Calculated properties

crystal & space group & theory & result & measured \\
\hline
CoBO$_{3}$ & P-1 & r²SCAN+U shifted to the HSE06 gap & RI at 589 nm (13° from the c axis) 1.81; n (λ = 589 nm, E at 29° to a) 1.92; refractive index at 589 nm nearly normal to the ac plane 2.31 & - \\
Mg(N$_{3}$)$_{2}$·6H$_{2}$O & Fmmm & r²SCAN+rVV10 shifted to the HSE06 gap & refractive index along the a axis at 589 nm 1.42; refractive index at 589 nm for light polarized along b 1.66; refractive index n$_{c}$ at 589 nm 1.83 & - \\
C$_{11}$H$_{11}$F$_{3}$O$_{4}$ & C2 & r²SCAN+rVV10 shifted to the HSE06 gap & RI at 589 nm (28° from the c axis) 1.66; refractive index at 589 nm for light polarized along b 1.67; n (λ = 589 nm, E at 20° to a) 1.74 & - \\
cobalt metagermanate & C2/c & r²SCAN+U shifted to the HSE06 gap & n (λ = 589 nm, E at 26° to a) 1.94; refractive index at 589 nm for light polarized along b 1.95; RI at 589 nm (37° from the c axis) 1.98 & - \\
MoInMg$_{2}$O$_{6}$ & P1 & r²SCAN+U shifted to the HSE06 gap & refractive index at 589 nm nearly normal to the ac plane 2.12; RI at 589 nm (46° from the c axis) 2.15; n (λ = 589 nm, E at 20° to a) 2.27 & - \\
Li4InBr5 & P3m1 & r²SCAN+rVV10 shifted to the HSE06 gap & n(E ⊥ c) at 589 nm 1.93; refractive index n$_{c}$ at 589 nm 1.91 & - \\
PuKCsF$_{6}$ & P-31c & r²SCAN shifted to the HSE06 gap & n(E ⊥ c) at 589 nm 1.41; refractive index n$_{c}$ at 589 nm 1.39 & - \\
Ra3Yb4O9 & R32 & r²SCAN shifted to the HSE06 gap & n(E ⊥ c) at 589 nm 1.89; refractive index n$_{c}$ at 589 nm 1.94 & - \\
C$_{10}$H$_{10}$Br$_{2}$Cl$_{4}$N$_{2}$O$_{2}$U & C2/m & r²SCAN+rVV10 shifted to the HSE06 gap & n (λ = 589 nm, E at 41° to a) 1.63; refractive index at 589 nm for light polarized along b 1.80; RI at 589 nm (29° from the c axis) 1.94 & - \\
NiMn3Cr2(PO4)6 & P1 & r²SCAN+U shifted to the HSE06 gap & n (λ = 589 nm, E at 43° to a) 2.15; RI at 589 nm (34° from the c axis) 2.16; refractive index at 589 nm in a direction 27° from the b axis 2.18 & - \\
PSe & P2$_{1}$/c & r²SCAN+rVV10 shifted to the HSE06 gap & RI at 589 nm (46° from the c axis) 2.67; n (λ = 589 nm, E at 20° to a) 2.71; refractive index at 589 nm for light polarized along b 3.04 & - \\
Na$_{3}$CO$_{3}$Cl & R-3c & r²SCAN shifted to the HSE06 gap & n(E ⊥ c) at 589 nm 1.58; refractive index n$_{c}$ at 589 nm 1.48 & - \\
aspartic acid & P2$_{1}$ & r²SCAN+rVV10 shifted to the HSE06 gap & refractive index at 589 nm for light polarized along b 1.53; RI at 589 nm (5° from the c axis) 1.64; refractive index (589 nm, nearly ⊥ bc plane) 1.71 & - \\
InAgF$_{4}$ & P2$_{1}$/c & r²SCAN shifted to the HSE06 gap & RI at 589 nm (28° from the c axis) 1.59; refractive index at 589 nm for light polarized along b 1.60; n (λ = 589 nm, E at 36° to a) 1.62 & - \\
YLiCl$_{4}$ & I4$_{1}$/a & r²SCAN shifted to the HSE06 gap & n(E ⊥ c) at 589 nm 1.83; refractive index n$_{c}$ at 589 nm 1.84 & - \\
Ag2TaV2S6 & P-1 & r²SCAN shifted to the HSE06 gap & refractive index at 589 nm in a direction 17° from the b axis 3.19; RI at 589 nm (46° from the c axis) 2.85; n (λ = 589 nm, E at 40° to a) 4.02 & - \\
C$_{11}$H$_{16}$N$_{2}$O$_{5}$S & P-1 & r²SCAN+rVV10 shifted to the HSE06 gap & refractive index (589 nm, nearly ⊥ bc plane) 1.56; refractive index at 589 nm in a direction 27° from the b axis 1.90; RI at 589 nm (7° from the c axis) 1.92 & - \\
NpLaLi$_{2}$Te$_{4}$ & P2/m & r²SCAN+rVV10 shifted to the HSE06 gap & refractive index (589 nm, nearly ⊥ bc plane) 3.05; refractive index at 589 nm for light polarized along b 3.29; RI at 589 nm (6° from the c axis) 3.55 & - \\
OsClF$_{3}$ & P-1 & r²SCAN+rVV10 shifted to the HSE06 gap & refractive index at 589 nm in a direction 27° from the b axis 1.97; n (λ = 589 nm, E at 33° to a) 2.29; RI at 589 nm (56° from the c axis) 2.92 & - \\
C$_{10}$H$_{10}$N$_{2}$O$_{4}$ & P2$_{1}$/c & r²SCAN+rVV10 shifted to the HSE06 gap & refractive index at 589 nm nearly normal to the ab plane 1.59; refractive index at 589 nm for light polarized along b 1.66; n (λ = 589 nm, E at 7° to a) 1.94 & - \\
YTa3Se6 & P6322 & r²SCAN shifted to the HSE06 gap & n(E ⊥ c) at 589 nm 4.72; refractive index n$_{c}$ at 589 nm 3.42 & - \\
C$_{6}$H$_{5}$FN$_{2}$O$_{4}$ & Pc & r²SCAN+rVV10 shifted to the HSE06 gap & n (λ = 589 nm, E at 40° to a) 1.49; refractive index at 589 nm for light polarized along b 1.59; RI at 589 nm (44° from the c axis) 1.86 & - \\
SbHCl6 & P-1 & r²SCAN+rVV10 shifted to the HSE06 gap & RI at 589 nm (34° from the c axis) 1.86; refractive index at 589 nm in a direction 48° from the b axis 1.90; n (λ = 589 nm, E at 54° to a) 2.02 & - \\
Li6Gd2UN6 & P-31m & r²SCAN shifted to the HSE06 gap & n(E ⊥ c) at 589 nm 2.74; refractive index n$_{c}$ at 589 nm 2.45 & - \\
V$_{2}$HfBa$_{3}$O$_{9}$ & C2 & r²SCAN+U shifted to the HSE06 gap & refractive index at 589 nm for light polarized along b 2.29; RI at 589 nm (45° from the c axis) 2.32; n (λ = 589 nm, E at 44° to a) 2.38 & - \\
MgBaS$_{2}$ & Pnma & r²SCAN+rVV10 shifted to the HSE06 gap & refractive index along the a axis at 589 nm 2.16; refractive index at 589 nm for light polarized along b 2.18; refractive index n$_{c}$ at 589 nm 2.18 & - \\
silver phosphate & Pmn2$_{1}$ & r²SCAN shifted to the HSE06 gap & refractive index along the a axis at 589 nm 2.05; refractive index at 589 nm for light polarized along b 1.99; refractive index n$_{c}$ at 589 nm 2.00 & Ag3PO4 (P-43n): refractive index 1.975 (powder, at 589 nm, grain immersion in index oils); Ag3PO4 (cubic H2_1, P-43n): refractive index 1.975 (at 589 nm) \\
PdLi$_{2}$H$_{4}$ & I4/mmm & r²SCAN shifted to the HSE06 gap & n(E ⊥ c) at 589 nm 2.19; refractive index n$_{c}$ at 589 nm 2.18 & - \\
Rb2Al2V2O9 & P-1 & r²SCAN shifted to the HSE06 gap & RI at 589 nm (45° from the c axis) 1.71; n (λ = 589 nm, E at 27° to a) 1.73; RI at 589 nm (47° from the c axis) 1.80 & - \\
W$_{2}$TlCsO$_{8}$ & P-3m1 & r²SCAN shifted to the HSE06 gap & n(E ⊥ c) at 589 nm 1.77; refractive index n$_{c}$ at 589 nm 1.80 & - \\
frolovite (calcium metaborate tetrahydrate) & - & r²SCAN+rVV10 shifted to the HSE06 gap & n (λ = 589 nm, E at 5° to a) 1.57; RI at 589 nm (43° from the c axis) 1.58; refractive index at 589 nm in a direction 28° from the b axis 1.60 & - \\
AlBS$_{3}$ & Cmc2$_{1}$ & r²SCAN+rVV10 shifted to the HSE06 gap & refractive index along the a axis at 589 nm 2.51; refractive index at 589 nm for light polarized along b 2.39; refractive index n$_{c}$ at 589 nm 2.53 & - \\